| Crystal | Symmetry | Case | Method | Remark | Result | lab value |
|---|---|---|---|---|---|---|
| Pb3CdS4 | R-3m | - | DFT-HSE06 | - | computed smallest direct gap 1.158 eV | - |
| trilithium arsenide | Pm-3n | using the Li3P cell parameters | DFT-PBEsol | - | computed smallest direct gap 0.832 eV | - |
| Cu2CdSiS2Te2 | Fmm2 | at 2 GPa | r2SCAN+rVV10 | - | computed smallest direct gap 0.732 eV | - |
| orthorhombic tridymite (silicon(IV) oxide) | C2221 | -1% (001) biaxial strain | DFT-HSE06 | - | computed smallest direct gap 7.461 eV | unstrained SiO2 (P42/mnm): optical gap 8.75 eV (single crystal, 290 K, optical absorption threshold) |
| BaCa3S4 | P4/mmm | at 2 GPa | r2SCAN0 | - | computed smallest direct gap 4.018 eV | - |
| Be4SeO7 | F-43m | - | GW (G₀W₀@HSE06) | - | computed smallest direct gap 3.338 eV | - |
| W2Se3Te | P3m1 | -3% (0001) biaxial strain | HLE16 | - | computed smallest direct gap 1.208 eV | - |
| RbGaAsH | P3m1 | using the RbAlAsH cell parameters | DFT-HSE06 | - | computed smallest direct gap 1.728 eV | - |
| GeSi7C8 | F-43m | using the SnSi7C8 cell parameters | PBEsol+D3(BJ) | - | computed smallest direct gap 1.356 eV | - |
| GaAl4N5 | R3m | at 8 GPa | DFT-r2SCAN | - | computed smallest direct gap 4.018 eV | - |
| LaInS2 | P63/mmc | - | DFT-HSE06 | - | computed smallest direct gap 2.579 eV; hole mass (harmonic mean over directions) 0.359 m_e | - |
| orthorhombic MgSiN2 | Pna21 | - | M05 | - | computed smallest direct gap 7.338 eV | MgSiN2 (Pna21): smallest direct gap 6.35 eV (film, optical transmittance) |
| LiIBr2 | P63/mmc | - | revPBE0 | - | computed smallest direct gap 2.549 eV | - |
| Ba2Sr2Ti2Te7Se | P1 | at 4 GPa | vdW-DF2 | - | computed smallest direct gap 0.798 eV | - |
| Al5P4Sb | Cm | - | RS-DDH | - | computed smallest direct gap 1.473 eV | - |
| Be2C3 | Pnnm | +1.2% uniaxial strain parallel to [010] | AK13 | - | computed smallest direct gap 2.602 eV | - |
| La2GeTiO6 | R-3 | - | HSE12s | - | computed smallest direct gap 2.442 eV | - |
| SnGeBi2S5 | R3m | - | optB88-vdW | doubtful: the gap is so narrow that the bands may be crossed or inverted | computed smallest direct gap 0.125 eV | - |
| scheelite-type lead(II) tungstate | I41/a | - | ωB97X | - | computed smallest direct gap 9.457 eV | optical gap 3.8 eV (Urbach fit of room-temperature absorption edge) |
| GaAl2As3 | I-4m2 | - | DFT-PBEsol | - | computed smallest direct gap 1.215 eV | - |
| lead zirconium oxide | R-3c | - | DFT-PBEsol | doubtful: two programs disagree under PBEsol | computed smallest direct gap 2.683 eV | - |
| KHBr2 | I4/mcm | - | DFT-HSE06 | - | computed smallest direct gap 5.725 eV | - |
| BaMg2O3 | Immm | -2.25% (010) biaxial strain | mTASK | - | computed smallest direct gap 5.409 eV | - |
| SrZn2O3 | Immm | -1.5% (001) biaxial strain | DFT-r2SCAN | - | computed smallest direct gap 2.516 eV | - |
| AgAlTe2 | P-4m2 | - | SG4 | - | computed smallest direct gap 0.610 eV | AgAlTe2 (chalcopyrite, I-42d): band gap 2.2 eV |
| trititanium tetranitride | C2/m | using the Hf3N4 cell parameters | DFT-HSE06 | - | computed smallest direct gap 1.770 eV | - |
| In3Al2N5 | I-4m2 | - | DFT-HSE06 | - | computed smallest direct gap 1.550 eV | Al0.40In0.60N (alloy, P63mc): optical gap 2.3 eV (film, 298 K, apparent gap, high residual carrier concentration, optical transmittance) |
| Al5P4As | Imm2 | under 2 GPa | DD-r2SCANH | - | computed smallest direct gap 2.297 eV | - |
| AlInN2 | Pmn21 | - | DFT-HSE06 | - | computed smallest direct gap 2.197 eV | Al0.5In0.5N (alloy, wurtzite, P63mc): optical gap 2.56 eV (film, sputtered on sapphire, degenerate n-type 10^20-10^21 cm-3, Burstein-Moss shifted) |
| RbScO2 | P63/mmc | -1% uniaxial strain parallel to [1-100] | DFT-HSE06 | - | computed smallest direct gap 5.533 eV; energy relative to the unstrained cell 0.940 meV/atom; uniaxial stress, positive in tension -2.068 GPa | - |
| SnPtS2TeSe | C2/m | +2.4% uniaxial strain along [010], other dimensions held | r2SCAN+D3(BJ)-ATM+SOC | - | computed smallest direct gap 0.790 eV | - |
| BaSeI | Immm | using the BaTeI cell parameters | DFT-PBEsol | - | computed smallest direct gap 1.986 eV | - |